Crystal & Symmetry & Case & Theory & Computed band gap [eV] & expt. \\
\hline
KTl$_{3}$(CO$_{3}$)Cl$_{2}$ & Pm & - & r2SCAN+rVV10 & 2.83 & - \\
LaRuSiH & P4/nmm & - & DFT-r2SCAN & 0.00 & - \\
CaBe$_{2}$P$_{2}$ & P-3m1 & - & LAK & 1.30 & - \\
Sr$_{2}$AsI & R-3m & - & DD-RSH-CAM with spin-orbit coupling & 2.57 & - \\
KTlOF2 & P4/mmm & - & DFT-HSE06 & 1.39 & - \\
Cu$_{2}$ZnSiS$_{4}$ & Pc & no spin & r2SCANh & 2.93 & Cu2ZnSiS4 (wurtz-stannite, Pmn21): band gap = 2.97 eV (300 K, indirect) \\
RbTaSe3 & Cmc21 & - & DFT-HSE06 & 0.19 & - \\
BaTaS3 & P63/mmc & - & HSEsol & 0.00 & - \\
NaMnF$_{3}$ & Pnma & - & DFT-HSE06 & 4.93 & - \\
Na$_{4}$Ag$_{3}$Cl$_{7}$ & R-3m & - & DFT-HSE06 & 3.17 & - \\
CsAuO$_{2}$ & Pmma & - & r2SCANh & 2.84 & - \\
Cs2GeI2Cl4 & I4/mmm & - & DD-r2SCANH with spin-orbit coupling & 2.29 & - \\
NaNH2 & I-4 & - & DFT-HSE06 & 3.46 & - \\
BaLu$_{3}$ZrN$_{5}$ & P2$_{1}$/m & - & DFT-HSE06 & 0.48 & - \\
TiCs$_{2}$I$_{4}$Br$_{2}$ & I4/mmm & - & r2SCAN+rVV10 & 0.93 & TiCs2I4Br2 (alloy, Fm-3m): optical gap = 1.04 eV (indirect optical onset) \\
Na$_{2}$CoH$_{5}$ & P4/mmm & - & DD-r2SCANH & 4.40 & - \\